Computed values

BiNbO4 [Cmmm] by GW (G0W0@PBE) -> calculated smallest valence-to-conduction band gap at the same k-point 2.082 eV [expt.: BiNbO4 (P-1): optical gap 3.36 eV (at an unstated temperature, by diffuse reflectance, on a polycrystal)]
pyrite-type CdS2 [Pa-3] by HSE06@PBE -> calculated band-gap energy 2.25 eV
BaSrTi2O6 [R3m], -2.4% biaxial strain in the (0001) plane by GGA-PBE -> unit cell dimension a 5.528 Å, c 14.10 Å, ρ 5.561 g/cm^3, nearest-neighbor distance averaged over all atoms 2.057 Å, shortest Ti–X distance (X in the first shell) 1.886 Å, d_max from Ti to its first coordination shell 1.888 Å
SnCd3Se2Te2 [C2/m] by GGA-PBEsol -> heat of formation -0.37 eV per atom
KBa2PCl2 [P-6m2] by GGA-PBE -> cell volume per atom 35.3 Å^3/atom
ferroelectric LN [R3c], under biaxial strain of -0.5% in the (10-10) plane by LDA -> cell volume per atom 10.1 Å^3/atom [expt.: unstrained LiNbO3 (R3c): volume 10.61 Å³/atom (293 K, diffraction)]
AgCoO2 [R-3m] by r²SCAN -> calculated smallest valence-to-conduction band gap at the same k-point 0.721 eV
Bi4PO4Cl [C2/m] by MACE-MPA-0 (machine-learned potential) -> minimum optical phonon frequency ω_min at the Γ point (imaginary modes negative) -51.02 1/cm
copper(II) oxide [P4/nmm] by rev-vdW-DF2 -> cell volume per atom 11.8 Å^3/atom [expt.: CuO (C2/c): volume 10.11 Å³/atom (diffraction)]
PtCu5Al2 [R-3m] by rev-vdW-DF2 -> DOS near EF (about ±0.2 eV) 0.271 states/eV per atom
CoAg2Cu [P2/m], under biaxial strain of +1.6% in the (010) plane by GGA-PBEsol (remark: doubtful) -> direction-averaged in-plane stress σip (positive for tension) 3.796 GPa
Al5InAs3P3 [P1], +3.6% uniaxial strain along [100], other dimensions held by GGA-PBEsol -> calculated band-gap energy 1.30 eV
SnGeSeTe [Pmc21], under biaxial strain of +2% in the (100) plane by LDA -> energy relative to the unstrained structure 3.441 meV atom⁻¹, direction-averaged in-plane stress σip (positive for tension) 0.990 GPa
SnSi2O6 [C2], in the unit cell of GeSi2O6 by r²SCAN -> electron band mass 0.54 m0
Hg2CuTi-type Ti2CoSi by RPBE -> heat of formation -0.34 eV per atom
Mg2Zn4S5Se [P3m1] by revPBE -> calculated band-gap energy 1.90 eV
BaAg2SnSe4 [I222], +3% uniaxial strain along [001], other dimensions held by MACE-MPA-0+D3(BJ) (machine-learned potential) -> energy relative to the unstrained structure 3.177 meV atom⁻¹, uniaxial normal stress (compression negative) 1.221 GPa
Fe2Au3Ni3 [P-4m2] by vdW-DF-cx -> DOS near EF (about ±0.2 eV) 1.189 states/eV per atom, electron spin polarization in an energy window around EF -74.21 %, max. atomic spin moment ms 2.976 μ_B
Al6P5As [Cm] by PET-OMAD-S (machine-learned potential) -> minimum optical phonon frequency ω_min at the Γ point (imaginary modes negative) 81.25 1/cm
MgCd2Cu2HgO6 [Cm] by SevenNet-l3i5 (machine-learned potential) -> minimum optical phonon frequency ω_min at the Γ point (imaginary modes negative) 25.33 1/cm
BaPbTi2O6 [P4/mmm] by mBJ -> calculated band-gap energy 2.51 eV
NbReS2Te2 [Pmn21], -1.2% biaxial strain in the (001) plane by r²SCAN+D3(BJ) -> unit cell dimension a 3.317 Å, unit-cell parameter b 5.991 Å, c 13.24 Å, ρ 7.551 g/cm^3, nearest-neighbor distance averaged over all atoms 2.521 Å, shortest Nb–X distance (X in the first shell) 2.410 Å
L12 NbZn3 by MACE-MPA-0 (machine-learned potential) -> cell volume per atom 15.3 Å^3/atom [expt.: volume 15.22 Å³/atom (diffraction)]
Sc2ZrAs2S2 [Pmmm], under biaxial strain of +1.5% in the (010) plane by LDA -> DOS near EF (about ±0.2 eV) 0.399 states/eV per atom, energy relative to the unstrained structure 7.493 meV atom⁻¹, direction-averaged in-plane stress σip (positive for tension) 3.753 GPa
GaY3N4 [P-43m] by GGA-PBE -> cell volume per atom 16.6 Å^3/atom
Sr2OCl2 [Cmmm] by WC -> electron band mass 0.63 m0
La2Sb [I4/mmm], +1% biaxial strain in the (001) plane by GGA-PBE -> DOS near EF (about ±0.2 eV) 1.391 states/eV per atom, energy relative to the unstrained structure 1.848 meV atom⁻¹, direction-averaged in-plane stress σip (positive for tension) 0.864 GPa
HgCr2S4 [Fd-3m] by revTPSS (remark: doubtful) -> DOS near EF (about ±0.4 eV) 0.035 states/eV per atom, electron spin polarization in an energy window around EF 42.53 %
Hf4ZrN5 [R-3m], under an applied pressure of 10 GPa by GGA-PBEsol -> unit cell dimension a 3.146 Å, c 38.70 Å, ρ 13.15 g/cm^3, nearest-neighbor distance averaged over all atoms 2.218 Å, shortest N–X distance (X in the first shell) 2.200 Å, d_max from N to its first coordination shell 2.263 Å
rock-salt gallium(III) nitride [Fm-3m] by GGA-PBEsol -> VRH Poisson's ratio 0.229, longitudinal wave velocity of the polycrystalline aggregate 7.688 km s⁻¹, polycrystalline transverse sound velocity 4.560 km s⁻¹, Debye temperature from elastic constants 712.1 K [expt.: GaN (P63mc): transverse speed of sound 4.444 km/s (single crystal, average of measured single-crystal elastic constants); GaN (wurtzite, P63mc): Poisson's ratio 0.23, longitudinal speed of sound 8 km/s, Debye temperature 600 K]
WMo [Cmmm], under biaxial strain of -2.4% in the (001) plane by GGA-PBE (remark: without LO-TO splitting) -> highest-frequency Γ mode without LO–TO splitting 243 1/cm
TaNb2Se6 [C2/m] by PBE+D3(BJ) -> unit cell dimension a 17.90 Å, unit-cell parameter b 3.430 Å, c 6.116 Å, ρ 7.437 g/cm^3, nearest-neighbor distance averaged over all atoms 2.574 Å, conventional-cell β 90.34 °